crystal; space group; system; functional; remark; result; measured
KLaTi2O6; P4/mmm; -; PBE0; -; calculated band gap 4.00 eV; -
GeBi₂Sb₂I₂; #166; -2.4% (0001) biaxial strain; rev-vdW-DF2; -; calculated smallest direct gap 0.267 eV; -
InGaAlN₃; #36; +1% (010) biaxial strain; GGA-PBEsol; -; mean electron effective mass 0.16 electron masses; -
BiSbSeTe₂; -; two-dimensional (2D) nanosheet; LDA; -; mean in-plane Young's modulus of the sheet 60.30 N/m; -
FeCoPd2; I-4m2; -; MACE-MPA-0 (machine-learned potential); without LO-TO splitting; highest zone-center phonon frequency 210 cm⁻¹; -
Hf₂TiMoSi₄; #47; pressurized to 12 GPa; PW91; -; density of states within about 0.2 eV of the Fermi level 0.589 states/eV per atom; -
Cu₂InAlO₄; #12; +1.6% axial strain along [010] at fixed cross-section; PET-MAD-S 1.6 (machine-learned potential); -; "energy relative to the unstrained cell 1.920 meV/atom; uniaxial stress, positive in tension 3.269 GPa"; -
SnS₂; #122; -; HSEsol; -; calculated smallest direct gap 2.555 eV; SnS2 (CdI2 type, P-3m1): smallest direct gap = 2.88 eV (single crystal, forbidden direct transitions, optical absorption)
Zr₂Ir; #140; -; r²SCAN; -; volume 20.4 Å³ per atom; -
HfNF; #216; -; GGA-PBE; -; lowest optical phonon at the zone centre (negative if imaginary) 230.1 cm⁻¹; -
MoSeTe; #156; +1.5% (0001) biaxial strain; PBE0@PBE; -; calculated band gap 1.40 eV; -
LaPbAlTiO₆; #216; -; SCAN; -; volume 11.4 Å³ per atom; -
GdB₆; #221; -; MACE-MPA-0 (machine-learned potential); -; formation energy -0.47 eV per atom; -
HfZrS₃Se; -; two-dimensional (2D) nanosheet; r²SCAN; -; ionization potential 6.23 eV; -
ZnSnO3; R32; at 5 GPa; GGA-PBEsol; -; "lattice constant a 5.237 Å; lattice constant c 14.05 Å; density 6.929 g/cm³; mean distance to the nearest neighbour 2.016 Å; shortest distance from O to its first shell of neighbours 2.005 Å; longest distance from O to its first shell of neighbours 2.242 Å"; -
WP; #186; -; RPBE; -; volume 16.6 Å³ per atom; WP (Pnma): volume = 14.39 Å³/atom (diffraction)
HfRuN₂; #187; -; PET-OMat-S (machine-learned potential); without LO-TO splitting; highest zone-center phonon frequency 494 cm⁻¹; -
Li₂TaNbO₆; #146; R3-ordered, unlike-pair fraction 100%; MACE-MPA-0+D3(BJ) (machine-learned potential); -; volume 10.7 Å³ per atom; -
TaO2F; P42/mmc; at 1.5 GPa; revPBE; -; calculated band gap 2.13 eV; TaO2F (Pm-3m) at ambient pressure: optical gap = 4.1 eV (powder, diffuse reflectance)
KZnAs; #194; -; MACE-MPA-0 (machine-learned potential); -; formation energy -0.47 eV per atom; -
Bi₂S; #164; -; PET-OMat-S (machine-learned potential); doubtful: it includes the strain energy of another functional's geometry; formation energy -0.10 eV per atom; -
lisitsynite (KBSi₂O₆); -; -; HSE06@PBE; -; calculated band gap 7.38 eV; -
Ti₂Co₂GeSi; #174; -; SCAN; doubtful: it includes the strain energy of another functional's geometry; formation energy -0.71 eV per atom; -
ZnSiO₃; #57; -; r²SCAN; -; volume 13.9 Å³ per atom; ZnSiO3 (C2/c): volume = 11.05 Å³/atom (diffraction)